At the PBEsol level, ZrHfN2 (P4/mmm) shows a θD from elastic constants of 578.4 K. At the PBE level, monoclinic hafnium oxide shows a θD from elastic constants of 460.7 K. In the lab, HfO2 (P21/c) shows a Debye temperature of 484 K (polycrystal, from elastic constants, from sonic-resonance elastic moduli). According to MACE-MPA-0+D3(BJ) (machine-learned potential), rock-salt cadmium sulfide (#225) has a θD from elastic constants of 294.2 K. Experiment gives CdS (wurtzite, P63mc) a Debye temperature of 215 K (calorimetric, low-temperature limit). According to BLYP, wurtzite GaP (P63mc) has a θD from elastic constants of 420.3 K. As measured, GaP (zincblende, F-43m) has a Debye temperature of 445 K. At the PBEsol level, InAlSb2 (P-4m2) shows a θD from elastic constants of 231.3 K. According to PBE, HfVN₂ (#59) has a θD from elastic constants of 570.7 K. At the PBE level, MoRu₂Co (#123) shows a θD from elastic constants of 524.5 K. At the PBEsol level, ordered Sc₀.₂₅Ga₀.₂₅Al₀.₅N (#111) shows a θD from elastic constants of 643.8 K. At the PET-MAD-S 1.6 (machine-learned potential) level, ordered Sn₀.₅Si₂.₅Ge₂C (#8) shows a θD from elastic constants of 475.1 K. At the PBE level, ScSnSe₂I (#119) shows a θD from elastic constants of 167.9 K. According to PBEsol, MgZn₂S₂Se (#156) has a θD from elastic constants of 302.4 K. At the PBEsol level, VMoC2 (P4/mmm) shows a θD from elastic constants of 826.6 K. According to PBE, HfSiO₄ (hafnium silicate) (#65) has a θD from elastic constants of 648.5 K. At the PBE level, Cd2ZnSeTe2 (P3m1) shows a θD from elastic constants of 182.9 K. At the PET-OMAD-S (machine-learned potential) level, Sn₄C₃Ge (#38) shows a θD from elastic constants of 352.4 K. According to PBEsol, LiIrIn₂ (#225) has a θD from elastic constants of 265.1 K.